Calculated properties

WMo₃S₈ [#44] by vdW-DF-C09 → calculated band gap 0.76 eV
Nb₂Mo₄IrPt [#6] by PW91 → calculated band gap 0.00 eV
LiScS₂ [#156], (0001) plane strained biaxially by +2% by r2SCAN → calculated band gap 1.22 eV
wurtzite aluminum arsenide by LDA → calculated band gap 1.56 eV; vs measured: AlAs (F-43m): band gap = 2.16 eV
InGaSeTe [#46], (001) plane strained biaxially by +1% by PBEsol → calculated band gap 0.00 eV
CuGe2Zn3O6 [P4mm], at 3 GPa by rev-vdW-DF2 → calculated band gap 0.00 eV
Ti₄Ru₅Ni [#123] by PBEsol → calculated band gap 0.00 eV
RbNaO [#129], at p = 3 GPa by LDA → calculated band gap 1.23 eV
TaVO₅ [#10], at p = 15 GPa by HSE06 → calculated band gap 1.68 eV
Ca₂ZrSnO₆ [#123] by HSEsol → calculated band gap 4.09 eV
SnSSe [#186], in the unit cell of MoSSe by r2SCAN → calculated band gap 0.00 eV; vs measured: SnSSe (alloy, P-3m1): band gap = 1.59 eV (nanostructure, diffuse reflectance)
rock-salt sodium bromide, at p = 6 GPa by HSE06 → calculated band gap 5.96 eV; vs measured: NaBr (Fm-3m) at ambient pressure: band gap = 7.1 eV